DFT results

GW (G0W0@HSE06) predicts that a H-for-O substitution (site 3 of 4) in Al2CaO4 [P2_1/m] (with 6.25% hydrogen) has a computed maximum gap around the Fermi energy of 5.300 eV.
r²SCAN predicts that neutral antisite Y on the Sc sublattice (site 3 of 4) in GaSc2YN4 [R3m] (calculated in a cell of 48 atoms) has a computed maximum gap around the Fermi energy of 0.705 eV and a computed energy gap between occupied and unoccupied states of 0.705 eV.
HSE06 predicts that Ga3P2As [Pm] has a computed maximum gap around the Fermi energy of 2.128 eV and a computed energy gap between occupied and unoccupied states of 2.128 eV.
HSE06 predicts that neutral antisite Br on the I sublattice in Mn2Cl2BrI [Cm] (calculated in a cell of 24 atoms) has a computed maximum gap around the Fermi energy of 3.506 eV, a computed energy gap between occupied and unoccupied states of 3.506 eV, a total spin magnetic moment of the cell of 0.000 μ_B and a largest local magnetic moment (spin contribution) of 4.630 μ_B.
HSE06 predicts that a Cr-for-Si substitution in BaSiO3 [P2_12_12_1] (1 in every 8 substituted) has a computed maximum gap around the Fermi energy of 3.889 eV, a computed energy gap between occupied and unoccupied states of 3.889 eV and a total spin magnetic moment of the cell of 2 μ_B.
When undoped CdSnO3 (ilmenite, R-3) is measured, the band gap is 3.07 eV. GGA-PBEsol gives Cu substituting for Cd in ilmenite CdSnO3 [R-3] (1 in 8) a computed maximum gap around the Fermi energy of 0.516 eV and a computed energy gap between occupied and unoccupied states of 0.000 eV.
HSE06 gives Al2PSb [R3m] a computed maximum gap around the Fermi energy of 1.054 eV and a computed energy gap between occupied and unoccupied states of 1.054 eV.
In the lab, Cs2PtI6 (Fm-3m) shows a band gap of 1.3 eV (powder, experimental gap). HSE06 gives Cs2PtI6 [Fm-3m] a computed maximum gap around the Fermi energy of 1.359 eV and a computed energy gap between occupied and unoccupied states of 1.359 eV.
In the lab, undoped AlAgTe2 (chalcopyrite, I-42d) shows a band gap of 2.27 eV (300 K). r²SCAN predicts that a Ga-for-Ag substitution in chalcopyrite AlAgTe2 (1 in every 8 substituted) has a computed maximum gap around the Fermi energy of 0.430 eV and a computed energy gap between occupied and unoccupied states of 0.430 eV.
HSE06 predicts that Sn substituting for Si (site 2 of 2) in AuSiAs [P1] (1 in 12) has a computed maximum gap around the Fermi energy of 0.740 eV and a computed energy gap between occupied and unoccupied states of 0.740 eV.
AM05 gives Al2InB2As5 [P1] a computed maximum gap around the Fermi energy of 0.341 eV and a computed energy gap between occupied and unoccupied states of 0.341 eV.
HSE06 predicts that a neutral vacant O site (site 2 of 3) in Al4CaSrO8 [Imm2] (calculated in a cell of 42 atoms) has a computed maximum gap around the Fermi energy of 3.945 eV and a computed energy gap between occupied and unoccupied states of 3.945 eV.